Calculated properties

[DFT (LDA)] ordered Si0.25Ge0.75SSe (P1, triclinic), v_Ge^0 (site 1 of 3), simulation box of 36 atoms: mean outward shift of the defect site's first shell of neighbours = -0.550 Å, largest shift of a host atom = 1.627 Å
[DFT (PBE)] WGe2 (I4/mmm), (001) surface, 12.3 Å film: surface energy = 1.46 J/m2
[WC] TiAgSc2N4 (P-6m2, hexagonal), Ti_Ag^0, simulation box of 32 atoms: density of states within about 0.4 eV of the Fermi level = 0.165 states/eV per atom
[DFT (r2SCAN)] ScIrAs (P-62m), S substituting for As (next to 6 Ir and 3 Sc), 16.7% S: density of states within about 0.4 eV of the Fermi level = 0.385 states/eV per atom
[DFT (r2SCAN)] W2Mo5, (001) film, about 10 Å thick ({411} on the underlying cubic axes): work function = 3.79 eV
[DFT (LDA)] Si3CGe2 (I-4m2, tetragonal), (100) face, 7.2 Å thick film (remark: doubtful: it includes the strain energy of another functional's geometry): surface energy = 1.21 J/m2
[hybrid DFT (HSE06)] Sb2S3 (Pnma, orthorhombic), free-standing 2D crystal, 1-layer: electron affinity = 4.02 eV
[DFT (PBE)] Os4Al13 (C2/m, monoclinic), Sn_Al (site 1 of 7), 7.69% Sn doping: lattice constant a = 17.94 Å, lattice constant b = 4.277 Å, lattice constant c = 7.824 Å, mean distance from the doped site to its 10 nearest neighbours = 2.941 Å, change in volume per atom = 2.552 %
[DFT (PBE)] galena (PbS), F_i^0, 32-atom simulation cell, S-rich chemical potentials (remark: doubtful: it includes the strain energy of another functional's geometry): formation energy = -1.64 eV
[HSE06@PBE] α-Ga2O3: calculated smallest direct gap = 4.644 eV; vs measured: smallest direct gap = 5.3 eV (α (corundum))
[DFT (r2SCAN)] Zr3SnSi4S2O14 (Pm): volume = 12.5 Å³/atom
[DFT (LDA)] NbTaO5 (Pmc2_1, orthorhombic): density = 5.036 g/cm³, mean distance to the nearest neighbour = 1.845 Å, lattice constant a = 3.518 Å, lattice constant b = 5.600 Å, lattice constant c = 11.85 Å, mean distance from Ta to its 5 nearest neighbours = 1.910 Å
[DFT (PBE)] BaPb2SrHF7 (Amm2, orthorhombic) (remark: doubtful: it includes the strain energy of another functional's geometry): energy of mixing from Sr3BaHF7 and Pb3BaHF7 in the Amm2 structure = -12.21 meV/atom
[rVV10] Mo4S4SeTe3 (P3m1), Cl substituting for S (site 3 of 4), 25% Cl: density of states within about 0.4 eV of the Fermi level = 0.299 states/eV per atom
[HSE06@PBE] CuPt-ordered InP0.5As0.5 (R3m, rhombohedral), (11-20) face, 6.3 Å thick film: electron affinity = 4.29 eV
[revPBE] ordered Cd0.5Zn0.5 (P-6m2, hexagonal), (11-20) face, 10.2 Å thick film: calculated band gap = 0.00 eV
[PET-OMAD-S (machine-learned potential)] SrGe2 (P-3m1), neutral Sr interstitial, 27-atom cell, Ge-rich: formation energy = 4.27 eV
[DFT (PBE)] NbTi2Hf3N6 (Pm, monoclinic): density of states within about 0.4 eV of the Fermi level = 0.355 states/eV per atom
[DFT (PBEsol)] VTa2C3 (Immm, orthorhombic), (001) face, 13.8 Å thick film: mean distance to the nearest neighbour = 2.126 Å, distance between the film's outermost nuclei = 12.25 Å, shortest distance between two atoms = 2.057 Å
[r2SCAN+rVV10] PbTaS2 (P6_3/mmc, hexagonal), (11-20) face, 6.6 Å thick film (remark: doubtful): density of states within about 0.2 eV of the Fermi level = 0.259 states/eV per atom
[DFT (PBEsol)] ordered Cd0.5Zn0.5S0.75Te0.25 (Pm, monoclinic): mean distance from Zn to its 4 nearest neighbours = 2.444 Å
[DFT (PBE)] Sc2InAlN4 (C2/m), (010) surface, 6.4 Å film: electron affinity = 3.47 eV
[DFT (PBEsol)] rhombohedral Al4C3 (R-3m), N substituting for C (4-fold site), under -1.5% of biaxial strain in the (0001) plane, 1 in 12: calculated widest gap near the Fermi level = 1.195 eV, calculated gap between filled and empty levels = 0.000 eV; vs measured: undoped Al4C3 (R-3m): band gap = 2.3 eV (single crystal, optical absorption)
[DFT (PBEsol)] B1 HfN, (001) face, 6.7 Å thick film: surface energy = 1.70 J/m2
[HSE06@PBE] HfO2 (Pca2_1, orthorhombic), (100) face, 10.4 Å thick film: electron affinity = 2.43 eV; vs measured: HfO2 (phase not stated): electron affinity = 2.5 eV
[DFT (r2SCAN)] CuSe2 (Pnnm): density of states within about 0.4 eV of the Fermi level = 0.459 states/eV per atom
[HSEsol] FeMnP2Te6 (R3, rhombohedral), free-standing 2D crystal, 2L: calculated band gap = 0.00 eV
[DFT (LDA)] InB2N3 (R-3c) (remark: doubtful: it includes the strain energy of another functional's geometry): formation energy = -0.94 eV/atom
[DFT (PBEsol)] Al2Th3 (P4/mbm, tetragonal), N_i^0, simulation box of 30 atoms: density of states within about 0.4 eV of the Fermi level = 1.015 states/eV per atom
[PBE+D3(BJ)] 6R-PbI2: volume = 42.1 Å³/atom; vs measured: volume = 41.84 Å³/atom (diffraction)
[revPBE] D019 Al3Y, Ga_Al, substitution level 1/18: density of states within about 0.4 eV of the Fermi level = 0.327 states/eV per atom
[DFT (PBEsol)] WLi2O4 (Fd-3m, cubic), vanadium substituting for W, substitution level 1/4: net spin moment of the cell = 0.999 μB, largest spin moment on one atom = 0.179 μB